AgInMgSe3 (Cm, #8) / PBEsol / calculated direct band gap 0.187 eV
BiCuS2(1 0 0) surface (Fdd2, #43), 3.8 Å thick layer / HSE06 / calculated direct band gap 2.236 eV; vs observed: bulk BiCuS2 (Pnma): band gap = 1.65 eV
AgSe3SrY (P21/m, #11) / HSE06 / calculated direct band gap 1.746 eV / mh* (harmonic average over directions) 0.588 m0
AuNSr2(11-20) surface (R3m, #160), 7.6 Å thick layer / HSE06 / calculated direct band gap 0.456 eV
ordered Hg0.4Zn0.6Se0.6Te0.4 (Cm, #8) / r2SCAN+D3(BJ)-ATM / calculated direct band gap 0.363 eV
CsRbCd2P2 (P-3m1), (11-20) surface, 8.8 Å film / PBEsol / calculated direct band gap 1.042 eV
ordered In0.25Ga0.75P0.25Sb0.75(0 1 0) surface (P1, #1), 6.4 Å thick layer / HSE06 / calculated direct band gap 0.895 eV
Cl2Fr4O, (100) surface slab, ≈14-Å-thick layer with the outermost Fr substituted by Cs, indices in the ordered crystal's lattice basis / HISS+SOC / calculated direct band gap 1.860 eV
ordered In0.25Al0.75As0.75Sb0.25(11-20) surface (R3m, #160), 10.4 Å thick layer / HSE06 / calculated direct band gap 1.650 eV
O6Sb2U (C2/m, #12), freestanding sheet, 2 layers thick / rVV10 / calculated direct band gap 1.702 eV
scandium orthoniobate (ScNbO4) (C2/c, #15), (0 1 0) face, 10.5 Å thick layer / r2SCAN+D3(BJ)-ATM (remark: doubtful: the cells may differ in a second way, such as a distortion that only some of them made, so their differences needn't come from the stated change) / calculated direct band gap 3.857 eV; vs observed: ScNbO4 (P2/c): optical gap = 4.8 eV (from a fit with excitons, not a Tauc plot, at room temperature, by diffuse reflectance, on a powder)
Al3As3Ga3PSb2(0 1 0) surface (Cm, #8), 12.3 Å thick layer / HSE06 / calculated direct band gap 1.772 eV
Cu2SnS3 (Fdd2), (010) surface, 11.4 Å film / HISS / calculated direct band gap 1.352 eV
In2GaAlSe6 (C2/c), (110) surface, 8.7 Å film / HSEsol / calculated direct band gap 2.234 eV
ordered MgGe0.5Si0.5O3(0 1 0) surface (P21/c, #14), 10.1 Å thick layer / HSE06 / calculated direct band gap 4.654 eV
ordered MoS1.4Se0.2Te0.4 (Cm, #8), freestanding sheet, 2 layers thick / HSE06+D3(BJ) / calculated direct band gap 1.797 eV